DFT results

1. MnRh₂Ga in Fm-3m, No. 225, +1.5% [001] uniaxial strain: HSEsol calculated bandgap 0.00 eV
2. LiC₂S₂ in C2/m, No. 12: vdW-DF3-opt1 electron effective mass 0.50 m_e
3. Rb4RuO4 in C2/m, +3.38% shear strain between [100] and [010]: GGA-PBEsol lowest q = 0 optical phonon frequency ν_opt (minus sign if imaginary) 72.99 cm^-1
4. CaBePH in P3m1, No. 156: HSE06+BSE index of refraction n at a wavelength of 589 nm accounting for electron-hole attraction 3.261
5. BaSr₃Cu₄Sb₄ in C2/m, No. 12: HSE06 E_form -0.86 eV/atom
6. CuHf2Sb3 in P-4m2: HSE06 (remark: doubtful: it includes the strain energy of another functional's geometry) E_form -0.46 eV/atom
7. Cs2AuCuSe2 in C2/m: GGA-PBEsol (remark: doubtful) hole effective mass mh* harmonically averaged over directions 0.379 m_e
8. CaLa2Zn in P4/mmm, +0.8% biaxial strain in the (100) plane: r²SCAN unit-cell parameter c 9.166 Å, density 4.635 g/cm3, mean nearest-neighbour (NN) spacing 3.362 Å, shortest Zn–neighbor distance in the first coordination shell 3.202 Å, d_max from Zn to its first coordination shell 3.202 Å, εzz (z normal to the (100) plane) -0.622 %
9. V in Pm-3n: GAM DOS within ~0.2 eV of EF 1.143 states/eV per atom, energy relative to bcc 45.51 meV atom⁻¹
10. Sc₄AsS₃ in I4/mmm, No. 139: HSE06 calculated bandgap 0.00 eV
11. hafnium germanate in Cmmm, No. 65: MACE-MPA-0 (machine-learned potential) lowest q = 0 optical phonon frequency ν_opt (minus sign if imaginary) 134.4 cm^-1
12. Cs₂VI₃F in Immm, No. 71: HISS magnetic moment 0.43 μB/atom
13. NbRhIr₂ in P4/mmm, No. 123: PET-OMAD-S (machine-learned potential) B0 276 GPa
14. Sr2CaO3 in P-3m1: rigid-ion Morse (force field) B0 88 GPa
15. Ga₃BNP₃ in Cm, No. 8, same cell size and shape as Ga₃BNAs₃: r²SCAN calculated bandgap 0.00 eV
16. IrNi₃ in Pm-3m, No. 221: r²SCAN density 13.37 g/cm3, mean nearest-neighbour (NN) spacing 2.529 Å, unit cell dimension a 3.576 Å, average Ni-site bond length (12 nearest neighbors) 2.529 Å
17. WNb₂C₂Si in P6₃/mmc, No. 194: HSE06 E_form -0.32 eV/atom
18. Cd3HgTl4Cl4 in I-42m, +2.4% biaxial strain in the (001) plane: optB88-vdW (remark: doubtful) DOS within ~0.4 eV of EF 0.096 states/eV per atom
19. Na2HfAs2 in P-3m1: PBEsol+SOC volume per atom 22.6 Å³/atom
20. clinocervantite (antimony tetroxide): r²SCAN volume per atom 12.9 Å³/atom [measured: volume = 12.66 Å³/atom (diffraction)]
21. YScInN₃ in P3m1, No. 156: SG4 elastic constant C33 343.1 GPa, elastic constant C44 91.65 GPa, Poisson's ratio (Hill) 0.257, isotropic aggregate VP 7.196 km/s, polycrystalline transverse sound velocity 4.114 km/s, θD from the mean sound velocity 584.3 K
22. C₄F₁₂P₂ in P-1, No. 2: PET-MAD-S 1.6+D3(BJ) (machine-learned potential) (remark: without LO-TO splitting) top zone-centre optical mode 1166 cm^-1
23. KTlO2 in R3m: r²SCAN (remark: without LO-TO splitting) top zone-centre optical mode 431 cm^-1
24. Cs4ZnP2 in R-3m, +0.8% biaxial strain in the (0001) plane: GGA-PBEsol strain energy 0.532 meV atom⁻¹, mean biaxial stress (tension positive) 0.256 GPa
25. magnesium hexafluorosilicate in Fm-3m, No. 225: r²SCAN (remark: doubtful) hole effective mass mh* harmonically averaged over directions 2.786 m_e
26. SrMnAs in P4/nmm, No. 129: rVV10 (remark: not the ground state) polycrystalline transverse sound velocity 2.207 km/s, θD from the mean sound velocity 252.7 K
27. RbAgSb₂S₄ in C2, No. 5: SG4 volume per atom 30.3 Å³/atom
28. delafossite ScCuO₂ in R-3m, No. 166, +0.5% equibiaxial strain in (11-20): r²SCAN lowest q = 0 optical phonon frequency ν_opt (minus sign if imaginary) 138.5 cm^-1
29. CaYPd₄Mg₂ in P-6m2, No. 187: MACE-MPA-0 (machine-learned potential) Hill-averaged shear modulus GH 28.32 GPa, Hill Young's modulus EH 73.46 GPa, elastic constant C11 104.5 GPa, elastic constant C12 48.40 GPa, elastic constant C13 40.81 GPa, elastic constant C33 80.23 GPa
30. Zr₂BC in Amm2, No. 38: r²SCAN volume per atom 12.7 Å³/atom
31. Cu2CdSiSTe3 in Cm: LDA (remark: doubtful) electron effective mass 0.09 m_e
32. tetragonal zircon bismuth vanadate: r²SCAN volume per atom 14.3 Å³/atom [measured: volume = 14.63 Å³/atom (diffraction)]